{"formula": "InO(OH)", "sg": "Pmn21", "expt.": "optical gap 3.7 eV (at an unstated temperature, by diffuse reflectance, on a powder)", "xc": "HSE06+D3", "calculated bandgap energy [eV]": 3.7}
{"formula": "SrCaMgTeO6", "sg": "Pc", "xc": "HSE06 hybrid DFT", "calculated bandgap energy [eV]": 4.9}
{"formula": "Sb8Se9S3", "sg": "P-1", "xc": "HSE06 hybrid DFT", "calculated bandgap energy [eV]": 1.5}
{"formula": "AgIn3Sb2Te2", "sg": "P-4m2", "xc": "HSE06 hybrid DFT", "calculated bandgap energy [eV]": 0.4}
{"formula": "ThHOCl", "sg": "R-3m", "xc": "HSE06+D3", "calculated bandgap energy [eV]": 5.2}
{"formula": "Sc2WC2", "sg": "C2/c", "xc": "DFT (PBEsol)", "calculated bandgap energy [eV]": 0.0}
{"formula": "AgCd2InS4", "sg": "Pmn21", "xc": "an optimally tuned hybrid with spin-orbit coupling", "calculated bandgap energy [eV]": 2.3}
{"formula": "CuCd2AlSe4", "sg": "I-42m", "xc": "HSE06 hybrid DFT", "calculated bandgap energy [eV]": 1.8}